According to r2SCAN meta-GGA, LaIn$_{3}$O$_{6}$ (lanthanum indium oxide) in P2$_{1}$2$_{1}$2$_{1}$ has a theoretical E$_{gap}$ of 2.8 eV. According to HSE06 hybrid DFT, Cs7(CN)Br6 in Cm has a theoretical E$_{gap}$ of 5.7 eV. According to r²SCAN+U, wurtzite CoO in P6$_{3}$mc has a theoretical E$_{gap}$ of 1.3 eV. According to r2SCAN meta-GGA, VCu in P21/m (no spin) has a theoretical E$_{gap}$ of 0.0 eV. At the GW (G0W0 from r²SCAN) level, RbTlI$_{2}$Br$_{2}$ in Pnna (start: r²SCAN) shows a theoretical E$_{gap}$ of 3.9 eV. At the r2SCAN meta-GGA level, Fe$_{9}$S$_{8}$ (iron sulfide) in Fm$\bar{3}$m shows a theoretical E$_{gap}$ of 0.0 eV. According to HSE06 hybrid DFT, Ca$_{3}$SiO$_{5}$ in P6$_{3}$mc has a theoretical E$_{gap}$ of 4.4 eV. According to HSE06 hybrid DFT, BaZr$_{2}$O$_{5}$ (barium zirconium oxide) in Cmmm has a theoretical E$_{gap}$ of 4.3 eV. According to r2SCAN meta-GGA, Ge$_{3}$SiTe$_{5}$ in P$\bar{3}$ has a theoretical E$_{gap}$ of 0.0 eV. According to r2SCAN meta-GGA, InHf$_{2}$TaO$_{8}$ (indium hafnium tantalum oxide) in I$\bar{4}$2m has a theoretical E$_{gap}$ of 3.5 eV. Experiment gives NbO2F (alloy, Pm-3m) a band gap of 3.29 eV (UV-vis diffuse reflectance). At the DD-RSH-CAM with spin-orbit coupling level, NbO2F in R3 shows a theoretical E$_{gap}$ of 7.3 eV. According to HSEsol, Ag$_{3}$VO$_{4}$ (silver vanadium oxide) in Pnma has a theoretical E$_{gap}$ of 2.2 eV.